When VSc2Te5 [C2/m] is calculated with r²SCAN+rVV10, the mean atomic volume is 28.6 Å³ per atom.
We ran r²SCAN+rVV10 on OsTh2Te [R-3m] and found that its mean atomic volume is 28.9 Å³ per atom.
We ran r²SCAN+rVV10 on WSn2O7 [P2_1] and found that its mean atomic volume is 11.8 Å³ per atom.
We ran r²SCAN+rVV10 on GaBeSiP3 [P222] and found that its mean atomic volume is 17.7 Å³ per atom.
When Ge3As2Se3 [P4/mmm] is calculated with r²SCAN+rVV10, the mean atomic volume is 20.8 Å³ per atom.
We ran r²SCAN+rVV10 on TaY2Te5 [Pnma] and found that its mean atomic volume is 28.1 Å³ per atom.
When BaGdO [P21/c] is calculated with DFT (r2SCAN), the mean atomic volume is 35.4 Å³ per atom.
We ran DFT (r2SCAN) on InPtSi [P4/nmm] and found that its mean atomic volume is 18.6 Å³ per atom.
When Y2NF3 [P2/c] is calculated with DFT (r2SCAN), the mean atomic volume is 14.1 Å³ per atom.
We ran r²SCANh on Al2CuPN4 [I-42m] and found that its mean atomic volume is 9.9 Å³ per atom.
In the lab, FeO (R-3m) shows a volume of 10.05 Å³/atom (10 K, diffraction). When FeO [C2/c] is calculated with r²SCAN+U, the mean atomic volume is 10.5 Å³ per atom.
We ran r²SCAN+rVV10 on ZrRhSbSe5 [Pnma] and found that its mean atomic volume is 24.7 Å³ per atom.
We ran r²SCAN+rVV10 on SbB2CO6 [P-1] and found that its mean atomic volume is 13.2 Å³ per atom.
We ran DFT (r2SCAN) on Mg2Sc2O5 [P2/m] and found that its mean atomic volume is 11.3 Å³ per atom.
We ran DFT (r2SCAN) on Ru3In4NaO14 [C2] and found that its mean atomic volume is 11.9 Å³ per atom.
We ran r²SCAN+rVV10 on Bi2SiS5 [P-1] and found that its mean atomic volume is 24.1 Å³ per atom.
Measurements on AlBO3 (R-3c) find a volume of 7.91 Å³/atom (diffraction). When calcite-type AlBO3 is calculated with DFT (r2SCAN), the mean atomic volume is 7.9 Å³ per atom.
We ran DFT (r2SCAN) on MnBaSbSe4 [P4/nbm] and found that its mean atomic volume is 31.4 Å³ per atom.
When NbCrF6 (I4/mmm) is measured, the volume is 16.22 Å³/atom (293 K, diffraction). When NbCrF6 [I4/mmm] is calculated with r²SCAN+U, the mean atomic volume is 17.2 Å³ per atom.
We ran r²SCAN+rVV10 on PtNiZnMgS4 [Pm] and found that its mean atomic volume is 17.4 Å³ per atom.
When SiCO4 [C2] is calculated with r²SCAN+rVV10, the mean atomic volume is 13.8 Å³ per atom.
In the lab, AlPO4 (P3121) shows a volume of 12.89 Å³/atom (diffraction). We ran DFT (r2SCAN) on AlPO4 [P-6m2] and found that its mean atomic volume is 15.1 Å³ per atom.
When Hf2NiTe2 [P-3m1] is calculated with r²SCAN+rVV10, the mean atomic volume is 24.8 Å³ per atom.
When Re2LaAs5 [P-1] (spin polarisation off) is calculated with r²SCAN+rVV10, the mean atomic volume is 20.6 Å³ per atom.